Q: What does MACE-MPA-0 (machine-learned potential) give for rutile SnO2?
A: The elastic tensor component C44 is 86.03 GPa, the ν_VRH is 0.290, the aggregate compressional wave velocity V_P is 6.559 km/s, the isotropic aggregate V_S is 3.564 km/s and the θ_D from the mean sound velocity is 509.6 K.
As measured, it has a C44 of 103.1 GPa (single crystal, 300 K), a Poisson's ratio of 0.29 (single crystal, Voigt-Reuss-Hill average of ultrasonic elastic constants), a longitudinal speed of sound of 7.05 km/s, a transverse speed of sound of 3.4 km/s (cassiterite, mean value for mineral) and a Debye temperature of 570 K.

Task: estimate the PET-OMat-S (machine-learned potential) result for ordered In0.25Sc0.25Al0.5N (space group #166).
Answer: elastic tensor component C44 123.1 GPa

Q: What does DFT-PBE give for β-brass (CuZn) (space group Pm-3m)?
A: The elastic tensor component C44 is 83.17 GPa and the ν_VRH is 0.368.
In experiments on it, the C44 is 82.4 GPa (single crystal) and the Poisson's ratio is 0.356 (298 K, adiabatic, Hill average of single-crystal elastic constants, ultrasonic).

Task: estimate the PET-MAD-S 1.6 (machine-learned potential) result for La2TiN2S2 (space group #187).
Answer: elastic tensor component C44 9.38 GPa and ν_VRH 0.374

Task: estimate the PET-OMat-S+D3(BJ) (machine-learned potential) result for ordered Cs0.5Na0.5PbCl3 (space group #123).
Answer: elastic tensor component C44 5.67 GPa, ν_VRH 0.286, aggregate compressional wave velocity V_P 3.098 km/s, isotropic aggregate V_S 1.696 km/s and θ_D from the mean sound velocity 169.0 K

Task: estimate the PET-OMat-S (machine-learned potential) result for CoNi2Cu (space group #160).
Answer: elastic tensor component C44 68.01 GPa, ν_VRH 0.309, aggregate compressional wave velocity V_P 5.733 km/s, isotropic aggregate V_S 3.016 km/s and θ_D from the mean sound velocity 451.3 K

Q: What does MACE-MPA-0 (machine-learned potential) give for LiMgPt4 (space group P-6)?
A: The elastic tensor component C44 is 31.97 GPa, the ν_VRH is 0.352, the aggregate compressional wave velocity V_P is 3.874 km/s, the isotropic aggregate V_S is 1.852 km/s and the θ_D from the mean sound velocity is 250.4 K.

Task: estimate the PET-OMat-S (machine-learned potential) result for LaFe3Si2 (space group #191) (remark: not the ground state).
Answer: elastic tensor component C44 86.17 GPa, ν_VRH 0.290, aggregate compressional wave velocity V_P 5.358 km/s, isotropic aggregate V_S 2.916 km/s and θ_D from the mean sound velocity 394.3 K

Q: What does optB88-vdW give for B2 RuAl (space group Pm-3m)?
A: The elastic tensor component C44 is 114.8 GPa, the ν_VRH is 0.282, the aggregate compressional wave velocity V_P is 6.553 km/s, the isotropic aggregate V_S is 3.613 km/s and the θ_D from the mean sound velocity is 501.6 K.
Experimentally, it has a Poisson's ratio of 0.28 (polycrystal, experimental column of Table 8).

Task: estimate the rev-vdW-DF2 result for HfSSe (space group #164) (under 2 GPa pressure).
Answer: elastic tensor component C44 19.73 GPa

Q: What does PET-MAD-S 1.6 (machine-learned potential) give for YScInN3 (space group #156)?
A: The elastic tensor component C44 is 88.69 GPa.

Q: What does MACE-MPA-0 (machine-learned potential) give for Hf2Ta3Nb2C7 (space group I4mm)?
A: The elastic tensor component C44 is 185.3 GPa.

Task: estimate the PET-MAD-S 1.6 (machine-learned potential) result for Mg6SSe5 (space group P3m1).
Answer: elastic tensor component C44 15.63 GPa, ν_VRH 0.340, aggregate compressional wave velocity V_P 4.839 km/s, isotropic aggregate V_S 2.382 km/s and θ_D from the mean sound velocity 269.7 K

Q: What does GFN1-xTB (tight binding) give for Si4Ge5C (space group #160)?
A: The elastic tensor component C44 is 30.72 GPa.

Q: What does GFN1-xTB (tight binding) give for Ga2InPAs2 (space group #119)?
A: The elastic tensor component C44 is 30.50 GPa.

Task: estimate the EAM (force field) result for FeCoPt (space group #156).
Answer: elastic tensor component C44 43.95 GPa, ν_VRH 0.374, aggregate compressional wave velocity V_P 4.158 km/s, isotropic aggregate V_S 1.862 km/s and θ_D from the mean sound velocity 270.9 K

Q: What does PET-OMat-S+D3(BJ) (machine-learned potential) give for InS (space group P-6m2)?
A: The elastic tensor component C44 is 11.49 GPa and the ν_VRH is 0.249.

Task: estimate the SevenNet-l3i5 (machine-learned potential) result for Ta2Cr2TiC5 (space group #139).
Answer: elastic tensor component C44 99.39 GPa, ν_VRH 0.264, aggregate compressional wave velocity V_P 7.018 km/s, isotropic aggregate V_S 3.973 km/s and θ_D from the mean sound velocity 607.5 K

Task: estimate the PET-OMat-S (machine-learned potential) result for ordered LiCl0.8Br0.2 (space group #166).
Answer: elastic tensor component C44 17.21 GPa, ν_VRH 0.237, aggregate compressional wave velocity V_P 4.803 km/s, isotropic aggregate V_S 2.820 km/s and θ_D from the mean sound velocity 356.6 K

Task: estimate the EAM (force field) result for PtAgCu2 (space group R-3m).
Answer: elastic tensor component C44 36.02 GPa, ν_VRH 0.345, aggregate compressional wave velocity V_P 3.769 km/s, isotropic aggregate V_S 1.834 km/s and θ_D from the mean sound velocity 255.3 K

Q: What does GFN1-xTB (tight binding) give for B2Al5P2As5 (space group #160)?
A: The elastic tensor component C44 is 12.61 GPa, the ν_VRH is 0.373, the Vickers hardness predicted by an empirical model is 3.577 GPa, the aggregate compressional wave velocity V_P is 5.635 km/s, the isotropic aggregate V_S is 2.537 km/s and the θ_D from the mean sound velocity is 318.6 K.

Q: What does DFT-PBE give for SrCuN (space group #194)?
A: The elastic tensor component C44 is 44.25 GPa, the ν_VRH is 0.291, the aggregate compressional wave velocity V_P is 4.844 km/s, the isotropic aggregate V_S is 2.631 km/s and the θ_D from the mean sound velocity is 349.4 K.

Task: estimate the SevenNet-l3i5 (machine-learned potential) result for Mg4AsI5 (space group #189).
Answer: elastic tensor component C44 13.83 GPa and ν_VRH 0.371

Q: What does SevenNet-l3i5 (machine-learned potential) give for Sc2LuAlO6 (space group #146)?
A: The elastic tensor component C44 is 81.99 GPa, the ν_VRH is 0.295, the aggregate compressional wave velocity V_P is 6.966 km/s, the isotropic aggregate V_S is 3.753 km/s and the θ_D from the mean sound velocity is 554.4 K.